Simulation summary

Compound, Symmetry, Case, Functional, Remark, Result, experimental value
Ca2BiAsO6, Cmc21, "Zr substituting for Bi, 1 in 4", r2SCAN, -, calculated ε(lowest unoccupied) − ε(highest occupied) 1.138 eV, -
tetragonal InAgSe₂, -, "Ta atom occupying an Ag lattice site (TaAg), sublattice concentration 1/8", HSE06, -, substitutional energy 2.86 eV, -
PdLa₃, Cmcm, -, r2SCAN, -, atomic volume 31.5 Å³ per atom, -
ZnSnTe₂, P6₃mc, "two-dimensional structure, number of layers: 2", rVV10, -, directional harmonic mean hole mass ⟨1/mh*⟩⁻¹ 0.644 m₀, -
chalcopyrite GaAgSe₂, -, "Lu atom occupying an Ag lattice site (LuAg), sublattice concentration 1/8", HSE06, -, calculated maximum bandgap in the neighbourhood of the Fermi energy 1.191 eV; calculated ε(lowest unoccupied) − ε(highest occupied) 0.000 eV, undoped GaAgSe2 (I-42d): band gap 1.83 eV
blue gold (In₂Au), -, "Ga atom occupying an In lattice site (GaIn), sublattice concentration 1/16", OFR2, doubtful, average DOS within approximately ±0.4 eV of the Fermi level 0.312 states/eV per atom, -
TlNa₂As(0 1 0), P2₁/m, 6.8 Å thick film, LDA, -, ionisation energy 3.52 eV, -
Mo₄W₂TaTi₂, C2/m, -, MACE-MPA-0 (machine-learned potential), -, bulk elastic modulus 255 GPa, -
InBa(0 0 1), Cmcm, 5.5 Å thick film, PBEsol, -, E_surf 0.48 J/m^2, -
ordered Sr₀.₅Ca₁.₅Ge, Pmc2₁, -, HSE06, -, calculated energy gap 0.83 eV, -
Co₃Rh(1 1 0), P4/mmm, 7.2 Å thick film, MACE-MPA-0 (machine-learned potential), -, E_surf 2.36 J/m^2, -
Mn₂GdSi₂(1 0 0), I4/mmm, 3.9 Å thick film, HSE06, -, net spin moment 3.10 μB per atom, -
Al₄Ca, I4/mmm, "La atom occupying a Ca lattice site (LaCa), sublattice concentration 1/9", PET-OMat-S (machine-learned potential), -, substitutional energy -0.79 eV, -
Ga₂InN₂As, P3m1, "neutral Ga vacancy (VGa) (next to 1 N), supercell of 24 atoms", PBEsol, -, average DOS within approximately ±0.4 eV of the Fermi level 0.180 states/eV per atom, -
Ga₂CuIr₂MnTi₂, P4̄m2, -, rev-vdW-DF2, -, average DOS within approximately ±0.4 eV of the Fermi level 0.380 states/eV per atom, -
RuNb₂Ta₂, I4/mmm, "Ti atom occupying a Ta lattice site (TiTa), sublattice concentration 1/10", PBEsol, -, substitutional energy -0.29 eV, -